Calculated properties

SnGeO<sub>4</sub>, (100) slab, film thickness ca. 10 Å, Miller indices {110} referred to the underlying tetragonal lattice; DFT (PBEsol); computed minimum vertical band gap 0.647 eV
LiGaSe<sub>2</sub> (space group R3m); MS2; computed minimum vertical band gap 0.336 eV; vs measured: LiGaSe2 (Pna21): band gap = 3.66 eV (at 80 K, from the optical absorption edge, on a single crystal)
Al<sub>5</sub>P<sub>2</sub>As<sub>2</sub>Sb(010) surface (space group Imm2), t<sub>film</sub> = 8.1 Å; DFT (PBEsol); computed minimum vertical band gap 0.903 eV
PbSnSeTe(11-20) surface (space group R3m), t<sub>film</sub> = 4.5 Å; HSE06@PBE; computed minimum vertical band gap 1.709 eV
NaKCl<sub>2</sub>(11-20) surface (space group R-3m), t<sub>film</sub> = 4.3 Å; HSE06@PBE; computed minimum vertical band gap 5.817 eV
zinc-blende SnGe(110) surface, H-terminated 8.6 Å slab; DFT (r2SCAN); computed minimum vertical band gap 1.138 eV
HgZnSSe(11-20) surface (space group R3m), t<sub>film</sub> = 16.3 Å; DFT (PBEsol); computed minimum vertical band gap 0.763 eV
hexagonal CdSe; HSE06@PBE; computed minimum vertical band gap 1.304 eV; vs measured: band gap = 1.75 eV (wurtzite, 300 K)
HfSn<sub>3</sub>S<sub>8</sub> (space group P-3m1); HSE06@PBE; computed minimum vertical band gap 1.587 eV
SnGe<sub>4</sub>C(11-20) surface (space group P3m1), t<sub>film</sub> = 7.8 Å; DFT (PBE); computed minimum vertical band gap 0.219 eV
alpha-GeSe (space group Pnma), two-dimensional crystal, 1L; rev-vdW-DF2; computed minimum vertical band gap 1.130 eV; vs measured: GeSe (Pnma): smallest direct gap = 1.52 eV (nanostructure, 4 layers, diffuse reflectance)
BiSb<sub>7</sub>Te<sub>12</sub> (space group R3m), two-dimensional crystal, 1L; PBE+D3(BJ); computed minimum vertical band gap 0.894 eV
RbLaO<sub>2</sub>(11-20) surface (space group R-3m), t<sub>film</sub> = 5.6 Å; HSE06@PBE; computed minimum vertical band gap 2.706 eV
Ge2SSe (space group Pmc21), sheet, 2 layers; HSE06@PBE; computed minimum vertical band gap 1.810 eV; vs measured: bulk Ge2SSe (alloy, Pnma): smallest direct gap = 1.38 eV (polarised absorption and photoreflectance)
hexagonal La<sub>2</sub>O<sub>3</sub>(0001) surface (space group P-3m1), t<sub>film</sub> = 12.4 Å; DFT (PBE); computed minimum vertical band gap 4.149 eV; vs measured: La2O3 (C-form, Ia-3): optical gap = 5.6 eV (film, onset of strong absorption, UV absorption edge)
KNaTe(001) surface (space group Pnma), t<sub>film</sub> = 9.4 Å; PBE+D4; computed minimum vertical band gap 1.774 eV